DFT results

Formula; Space group; Case; Functional; Remark; Result; measured
L12 Ag3Mg(111) surface; -; d_slab = 9.6 Å; PBE; doubtful: the k-mesh, or the interpolation on it, may be too coarse; γ_surf 0.8 J/m2; -
trigonal CdHgZnS3; P3m1; -; PBEsol; -; electron effective mass 0.07 m0; -
monoclinic In2Ga4PAs5; Pm; Ge replacing In (next to 2 As and 2 P), 1 out of 4; MACE-MPA-0 (machine-learned potential); -; substitutional energy 0.9 eV; -
hexagonal HfReS2Se2; P-6m2; Br replacing S, 1 out of 8; LDA; doubtful: it includes the strain energy of another functional's geometry; substitutional energy 1.1 eV; -
GaAl2P3; I-4m2; (100) surface, 5.8 Å film; LDA; doubtful: it includes the strain energy of another functional's geometry; γ_surf 1.1 J/m2; -
monoclinic TiTaSi4(010) surface; P2_1/m; d_slab = 3.6 Å; rSCAN; -; calculated energy band gap 0.0 eV; -
tetragonal TiNbC2(110) surface; P4/mmm; d_slab = 8.8 Å; r2SCAN; -; work function Φ 3.8 eV; -
cubic Pt3Al7; Im-3m; -; r2SCAN; doubtful: the k-mesh, or the interpolation on it, may be too coarse; mean density of states in a window of roughly ±0.4 eV centred on EF 0.236 states/eV per atom; -
cubic Si4SnGe3; P-43m; -; r2SCAN; -; "maximum zone-centre phonon frequency ω_max of the modelled cell 406.9 cm⁻¹; excess enthalpy over a mechanical mixture of F-43m SiGe and F-43m SiSn 33.52 meV atom⁻¹"; -
cubic Hf4C3N; Pm-3m; -; LDA; -; volume per atom 12 Å³ per atom; -
orthorhombic Ti3NiSi4; Pmc2_1; Ta replacing Ti (site 3 of 3), x_Ta = 16.7%; r2SCAN; -; mean density of states in a window of roughly ±0.4 eV centred on EF 0.493 states/eV per atom; -
orthorhombic ZrS2(100) surface; Pca2_1; d_slab = 9.6 Å; r2SCAN; -; ionization potential (IP) 4.5 eV; ZrS2 (P-3m1): ionisation energy = 6.9 eV (single crystal, (001) face, photoemission threshold)